DFT results

When a two-dimensional crystal of MgCdCl4 (+2% in-plane uniaxial strain perpendicular to the shortest lattice vector, other dimensions fixed) is calculated with PET-MAD-S 1.6+D3(BJ) (machine-learned potential), the energy relative to the unstrained cell is 1.747 meV/atom and the uniaxial stress, positive in tension is 0.682 N/m. When BeMg3Hg3S7 [R3m] (+1.5% biaxial strain parallel to (0001)) is calculated with DFT-LDA, the volume is 22.4 Å³ per atom. We ran DFT (PBE) on RuFe2Co [P4/mmm] and found that its net magnetic moment is 2.02 μB per atom. When Sr3MgPtO6 [R-3c] (-2.4% axial strain in the [1-100] direction) is calculated with PET-OMat-S (machine-learned potential), the volume is 13.8 Å³ per atom. Experiment gives unstrained Sr3MgPtO6 (R-3c) a volume of 13.56 Å³/atom (293 K, diffraction). When SnSi7C8 [P3m1] (+2.4% biaxial strain in the (0001) plane) is calculated with GFN1-xTB (tight binding), the hole mass (harmonic mean over directions) is 1.004 m_e, the energy relative to the unstrained cell is 19.40 meV/atom and the mean in-plane stress, positive in tension is 10.78 GPa. When Ru2PtCoAl [I4mm] is calculated with DFT (PBEsol), the density is 12.20 g/cm³, the mean distance to the nearest neighbour is 2.574 Å, the lattice constant a is 2.722 Å, the lattice constant c is 17.76 Å and the mean distance from the Co site to its 8 nearest neighbours is 2.573 Å. We ran vdW-DF2 on BaSrHfZrO6 [Pmmm] and found that its formation energy is -3.76 eV per atom. We ran PET-OMat-S (machine-learned potential) on Al3BP3Sb [P3m1] and found that its elastic constant C44 is 31.93 GPa, its Poisson's ratio (Hill average) is 0.300, its Vickers hardness (empirical estimate) is 5.262 GPa, its longitudinal speed of sound in a polycrystal is 6.241 km/s, its transverse speed of sound in a polycrystal is 3.333 km/s and its elastic Debye temperature is 406.5 K. When GeSiO4 [C2221] (+1% biaxial strain in the (010) plane, other dimensions held) is calculated with MACE-MPA-0 (machine-learned potential), the lowest optical phonon at the zone centre (negative if imaginary) is 42.15 cm⁻¹. We ran DFT (PBEsol) on YSc2Ga3N6 [P3m1] (3 GPa) and found that its mean electron effective mass is 0.40 electron masses. When PbTiO2S [P4mm] is calculated with RPBE, the volume is 17.7 Å³ per atom. We ran DFT (PBE) on luzonite AlGa3As4 [P-43m] and found that its density is 4.693 g/cm³, its mean distance to the nearest neighbour is 2.484 Å, its lattice constant a is 5.745 Å and its mean distance from the As site to its 4 nearest neighbours is 2.488 Å. When HfZr3O8 [Amm2] (5 GPa) is calculated with DFT (PBE) (remark: doubtful), the hole mass (harmonic mean over directions) is 1.686 m_e. When TaRuCoIn [P4mm] is calculated with PET-OMat-S (machine-learned potential), the lowest optical phonon at the zone centre (negative if imaginary) is 104.8 cm⁻¹. When Pd3IrPt2Ge3 [Pm] (+3% biaxial strain parallel to (010)) is calculated with PBEsol+SOC, the density of states within about 0.2 eV of the Fermi level is 0.383 states/eV per atom. We ran Stillinger-Weber (force field) on Hg2Zn3S4Se [R3m] and found that its volume is 22.5 Å³ per atom.